Simulation summary

[PET-OMat-S (machine-learned potential)] VHf5C4 [P-3m1]: elastic constant C11 = 326.3 GPa, elastic constant C12 = 76.46 GPa, elastic constant C13 = 54.76 GPa, elastic constant C33 = 322.7 GPa, elastic constant C44 = -79.83 GPa
[PBE] Ga3AlAsSb3 [P3m1], +2% biaxial strain in the (10-10) plane, other dimensions held: calculated band gap = 0.00 eV
[PET-OMat-S (machine-learned potential)] V2Te3 [R-3], +2% biaxial strain in the (0001) plane, other dimensions held: energy relative to the unstrained cell = 5.882 meV/atom, mean in-plane stress, positive in tension = 1.749 GPa
[PBEsol] Zr2SrCaO6 [P4/mmm], at a pressure of 20 GPa: lattice constant a = 3.985 Å, lattice constant c = 7.968 Å, density = 5.331 g/cm³, mean distance to the nearest neighbour = 2.152 Å, shortest distance from O to its first shell of neighbours = 1.977 Å, longest distance from O to its first shell of neighbours = 2.007 Å
[r2SCAN] Zr2TiPb3O9 [Cmmm], at a pressure of 6 GPa (remark: doubtful): mean electron effective mass = 0.78 m_e
[PBE] Si2GeO6 [C222], +2% uniaxial strain along [100] (remark: doubtful): hole mass (harmonic mean over directions) = 2.775 m_e
[WC] LaYO3 [P3m1], +2.25% biaxial strain in the (10-10) plane: energy relative to the unstrained cell = 4.970 meV/atom, mean in-plane stress, positive in tension = 2.313 GPa
[PET-OMat-S+D3(BJ) (machine-learned potential)] ordered AlAs0.25Sb0.75 [R3m]: volume = 27.5 Å³/atom
[rev-vdW-DF2] GaN [P63/mmc] (remark: doubtful): lattice constant c = 7.047 Å
[MACE-MPA-0 (machine-learned potential)] rhombohedral perovskite GaLaO3: bulk modulus = 171 GPa; vs experimental value: GaLaO3 (Pnma): bulk modulus = 172 GPa (isothermal equation of state from diffraction to 2.2 GPa)
[PBEsol] AgSbSSe [P21/m]: volume = 21.5 Å³/atom
[MACE-MPA-0 (machine-learned potential)] Mo3TiN4 [P2/m]: volume = 10.0 Å³/atom